Simulation summary

| formula | symmetry | system | method | remark | result | experiment |
|---|---|---|---|---|---|---|
| GeBi2Te4 | - | two-dimensional crystal | LAK | - | electron affinity χ 4.05 eV | - |
| Sc3GaN4 | Pm | - | HSE | - | calculated band-gap energy 2.28 eV | - |
| monoclinic FeCo2NiB4 | Pm | -4.5% equibiaxial strain in (100) | MACE-MPA-0 (machine-learned potential) | - | atomic volume 7.4 Å^3/atom | - |
| wurtzite InP | P63mc | +2% uniaxial strain along [0001] | GW (G0W0@PBE) | - | calculated direct band gap 0.960 eV | InP (P63mc): band gap 1.42 eV (nanostructure, 300 K, photoluminescence) |
| cubic perovskite PbSnO3 | - | - | DFT-LDA | doubtful | hole effective mass mh* harmonically averaged over directions 1.413 m_0 | - |
| FeCo2Pt | Fm-3m | - | DFT-LDA | - | electronic density of states near the Fermi level (within about 0.2 eV) 1.521 states/eV per atom; average vF 2.161 10⁵ m/s; spin polarization P close to the Fermi level -67.93 %; highest spin moment of any atom 2.602 μ_B | - |
| orthorhombic CuGaCd | Pmmm | - | GGA-PBEsol | - | calculated band-gap energy 0.00 eV | - |
| hexagonal ordered Si0.5Ge0.5 | P-6m2 | - | GGA-PBE | - | atomic volume 22.0 Å^3/atom | - |
| cubic CuNi4GaSe8 | F-43m | - | r²SCAN | - | electronic density of states near the Fermi level (within about 0.4 eV) 0.573 states/eV per atom | - |
| ZrAg | Pm-3m | - | GGA-PBEsol | - | calculated band-gap energy 0.00 eV | - |
| B2 AlCo | Pm-3m | - | GGA-PBEsol | - | longitudinal wave velocity of the polycrystalline aggregate 7.458 km/s; shear sound speed (polycrystalline) 4.329 km/s; θD^el 638.5 K | Debye temperature 630 K (calorimetric, adiabatic low-temperature calorimetry) |
| InSe | - | sheet, -1.5% biaxial strain in its plane | HSE06@PBE | - | electron affinity χ 3.82 eV | - |
| rhombohedral HfPd3 | R-3m | - | r²SCAN | - | electronic density of states near the Fermi level (within about 0.4 eV) 0.200 states/eV per atom | - |
| hexagonal In7Sn | P-6m2 | - | GGA-PBE | - | atomic volume 27.9 Å^3/atom | - |
| calcite CaCO3 | R-3c | 2 GPa | GGA-PBEsol | - | cell length a 4.987 Å; length of lattice vector c 16.58 Å; crystal density 2.793 g cm⁻³; mean distance to the closest neighbouring atom 1.500 Å; shortest Ca–neighbor distance in the first coordination shell 2.329 Å; longest Ca–X distance (X = first-shell neighbor) 2.329 Å | CaCO3 (trigonal (marble), R-3c) at ambient pressure: density 2.71 g/cm³; CaCO3 (trigonal, R-3c) at ambient pressure: a = 4.99, c = 17.002 Å |
| monoclinic GeSi2O6 | C2 | -0.5% equibiaxial strain in (001) | WC | - | calculated band-gap energy 4.57 eV | - |
| monoclinic SbIn | C2/m | at the lattice parameters of AgIn | GGA-PBEsol | - | electronic density of states near the Fermi level (within about 0.2 eV) 0.479 states/eV per atom; average vF 13.94 10⁵ m/s; direction-averaged Drude plasma frequency 12.18 eV; direction-averaged ρλ 5.306 10⁻¹⁶ Ω m² | - |
| NaLaZr2O6 | I-42m | - | GGA-PBEsol | - | calculated band-gap energy 3.64 eV | - |
| trigonal ordered Mg0.5Zn0.5Se | P3m1 | [1-100] axis strained uniaxially by +0.5% | GGA-PBE | - | total energy per atom referenced to zero strain 0.091 meV/atom; longitudinal stress in uniaxial tension (+) or compression (−) 0.277 GPa | - |
| monoclinic CuGaBr4 | C2/m | - | MACE-MPA-0+D3(BJ) (machine-learned potential) | - | atomic volume 24.9 Å^3/atom | - |
| trigonal Cs2ZrF6 | P-3m1 | - | PET-OMat-S (machine-learned potential) | - | atomic volume 21.0 Å^3/atom | volume 19.81 Å³/atom (diffraction) |
| NbPtS2Se2 | P2/m | - | r2SCAN+D3(BJ) | - | formation energy per atom -0.66 eV per atom | - |
| rhombohedral Ag3SBr | R3 | - | GGA-PBEsol | - | atomic volume 21.1 Å^3/atom | - |
| Sr2HfPbO6 | Fm-3m | - | WC | - | calculated band-gap energy 2.62 eV | - |
| SnSi3 | Pmn21 | - | GGA-PBE | - | calculated direct band gap 0.225 eV | - |
| trigonal Nb3CO2 | P-3m1 | - | MACE-MPA-0 (machine-learned potential) | - | formation energy per atom -1.36 eV per atom | - |
| SnSiO4 | P-3m1 | - | r²SCAN | - | atomic volume 21.8 Å^3/atom | - |
| trigonal Sb2GaN3 | P3m1 | - | PW91 | doubtful | electronic density of states near the Fermi level (within about 0.4 eV) 0.295 states/eV per atom | - |
| hexagonal ordered GaSe0.5S0.5 | P-6m2 | - | PBE+D3(BJ) | - | formation energy per atom -0.64 eV per atom | - |
| orthorhombic Fe2CoNi | Pmmm | ε = +1% along [010], all other strain components zero | GGA-PBEsol | - | electronic density of states near the Fermi level (within about 0.2 eV) 1.078 states/eV per atom; average vF 2.839 10⁵ m/s; spin polarization P close to the Fermi level -42.44 %; highest spin moment of any atom 2.502 μ_B | - |
| orthorhombic WMo2 | Fmmm | -1% equibiaxial strain in (100) | EAM (force field) | - | total energy per atom referenced to zero strain 5.243 meV/atom; mean in-plane normal stress in the tension-positive convention -5.354 GPa | - |
| monoclinic ordered Ga1.5Al0.5O3 | Cm | 7.5 GPa | GGA-PBE | - | cell length a 12.07 Å; b-axis length 3.001 Å; length of lattice vector c 5.776 Å; crystal density 5.433 g cm⁻³; mean distance to the closest neighbouring atom 1.856 Å; shortest Ga–neighbor distance in the first coordination shell 1.834 Å | - |